Calculated properties

formula, space group, theory, V/N [Å³ per atom], experiment
Li5Co2F12, P312, r²SCAN+U, 9.3, -
CsOH, Pnma, r²SCAN+rVV10, 17.8, -
K3Ni4F12, Im-3m, r2SCAN meta-GGA, 12.8, -
La2PdSe4, Pna2_1, r²SCAN+rVV10, 25.1, -
Li3Be2B, R-3m, r2SCAN meta-GGA, 15.3, -
FeOF, Pmn2_1, DFT (PBEsol), 10.6, -
GaAsO4, C222_1, r2SCAN meta-GGA, 14.8, "GaAsO4 (P3121): volume 13.63 Å³/atom (293 K, diffraction)"
RbHgBi, P4/nmm, r2SCAN meta-GGA, 37.4, -
YBi2Cu2O4Se2, I4/mmm, r²SCAN+rVV10, 16.6, volume 16.58 Å³/atom (diffraction)
K2OsI6, P2_1/c, DFT (PBE), 40.9, -
hexagonal Ti3Sn, -, DFT (PBE), 18.0, -
TiNb2GaC2, P6_3/mmc, r2SCAN meta-GGA, 13.0, -